Simulation summary

HSE06 predicts that dipotassium cyanamide (K2CN2) (C2/m, monoclinic) has a calculated band gap of 4.46 eV. GLLB-SC predicts that CaZn2P2 (P-3m1, trigonal) has a calculated band gap of 1.63 eV. PBEsol predicts that MgZnO2 (P-3m1) has a calculated minimum direct band gap of 1.875 eV. In experiments on MgZnO2 (alloy, P63mc), the band gap is 4.5 eV (film). r²SCAN gives Ir2RhAl3 (Cmmm, orthorhombic) (biaxial ε∥ = -1%, (001) plane) a cell length a of 4.183 angstrom, a b of 12.55 angstrom, a c-axis length of 3.017 angstrom, a density of 11.91 g/cc, an average nearest-neighbor distance ⟨dNN⟩ of 2.573 angstrom and a shortest Ir nearest-neighbour distance of 2.578 angstrom. GFN1-xTB (tight binding) predicts that SnSi5 (I-4m2, tetragonal) has a compression modulus of 81 GPa. BEEF-vdW predicts that Sc2AgGa3 (Pmm2, orthorhombic) has an average DOS within approximately ±0.4 eV of the Fermi level of 0.558 states/eV per atom. r²SCAN gives Hf2RhAu3 (P4mm) (-1% uniaxial strain along [110]) an average DOS within approximately ±0.2 eV of the Fermi level of 0.420 states/eV per atom, an elastic strain energy of 1.489 meV atom⁻¹ and a uniaxial stress (+ tensile, − compressive) of -2.604 GPa. PBEsol predicts that KTl2TaO4 (Cm, monoclinic) (biaxial ε∥ = -0.5%, (001) plane) has a V/N of 20.8 Å3/atom. PBEsol gives Th2N2Se (P-3m1, trigonal) (ε_[1-100] = +2%, uniaxial) an elastic strain energy of 3.596 meV atom⁻¹ and a uniaxial stress (+ tensile, − compressive) of 2.990 GPa. r²SCAN predicts that Ca3PdAl3Ge2 (P-62m) has a ΔEf of -0.70 eV per atom. HSEsol predicts that LaAgSeS (P3m1, trigonal) has a calculated minimum direct band gap of 2.721 eV, a hole effective mass (harmonic mean over directions) of 0.544 m0, a polycrystalline shear modulus in the Voigt-Reuss-Hill approximation of 15.49 GPa, an E_VRH of 42.68 GPa, a C11 of 101.6 GPa and a C12 of 40.16 GPa. HISS predicts that Al3N2Sb (I-4m2) has a calculated band gap of 0.00 eV. HSE06 gives GeSi2 (Imma, orthorhombic) (biaxial ε∥ = -1%, (001) plane) a calculated minimum direct band gap of 1.562 eV. rev-vdW-DF2 predicts that hexagonal Ni3In (ε_[1-100] = -2.4%, uniaxial) has a net magnetic moment μ of 0.12 Bohr magnetons per atom. PBEsol predicts that In3PTe2 (I4/mmm) has a compression modulus of 57 GPa. r²SCAN gives hexagonal zinc monoselenide (under biaxial strain of -4.5% in the (10-10) plane, other dimensions fixed) an elastic strain energy of 48.66 meV atom⁻¹ and a direction-averaged in-plane stress σip (positive for tension) of -8.360 GPa. PBEsol predicts that AgTaWMo (Cmm2, orthorhombic) has a ΔEf of 0.23 eV per atom. HSEsol gives rhodium bromide (RhBr3) (C2/m, monoclinic) (pressurized to 4 GPa) a calculated minimum direct band gap of 2.361 eV. AM05 predicts that BaPdS2O6 (C2/c, monoclinic) has a V/N of 16.1 Å3/atom. LDA predicts that HfScZn2 (Fm-3m, cubic) has a frequency of the lowest Γ-point optical mode (negative values denote imaginary frequencies) of 145.5 cm^-1. PBEsol gives Ca2Al4SeS7 (Pm, monoclinic) a calculated band gap of 3.38 eV. PBEsol gives Pt3B (P6322) a ΔEf of -0.17 eV per atom. TASK gives Na2LiInBr2Cl4 (P1, triclinic) an effective mass of electrons of 1.99 m0. r²SCAN gives Hf2ZnCd (P4/mmm) a ΔEf of -0.09 eV per atom. PET-OMAD-S (machine-learned potential) gives KInS2 (I-4m2, tetragonal) a frequency of the lowest Γ-point optical mode (negative values denote imaginary frequencies) of 74.69 cm^-1, a lattice thermal conductivity (κxx + κyy + κzz)/3 at 300 K of 2.296 W/mK, a κ_lat ⊥ c at 300 K of 3.008 W/mK, a c-axis κ_lat at 300 K of 0.870 W/mK and an average lattice thermal conductivity of the isotopically pure crystal at 300 K of 2.309 W/mK. HSE06 gives MoPtCu (P-6m2, hexagonal) a ΔEf of -0.07 eV per atom. SCAN predicts that Y3Sb2Se (P-3m1, trigonal) has a ΔEf of -1.54 eV per atom. PBEsol gives CsLiGeF6 (P312, trigonal) (biaxial ε∥ = +3%, (0001) plane) (remark: without LO-TO splitting) a highest Γ-point phonon frequency of 578 cm^-1. r2SCAN+rVV10 predicts that Au3Ag (P-6m2, hexagonal) has a V/N of 17.3 Å3/atom. PBEsol gives NbV2N (C2/m, monoclinic) a V/N of 12.2 Å3/atom. MACE-MPA-0 (machine-learned potential) gives cubic CsYbCl3 (ε_[110] = +2.4%, uniaxial) an elastic strain energy of 2.050 meV atom⁻¹ and a uniaxial stress (+ tensile, − compressive) of 0.846 GPa. PET-OMat-S (machine-learned potential) predicts that La2PdGa (P4/mmm, tetragonal) has a polycrystalline shear modulus in the Voigt-Reuss-Hill approximation of 19.92 GPa, an E_VRH of 53.59 GPa, a C11 of 87.81 GPa, a C12 of 48.75 GPa, a C13 of 42.85 GPa and a C33 of 77.19 GPa.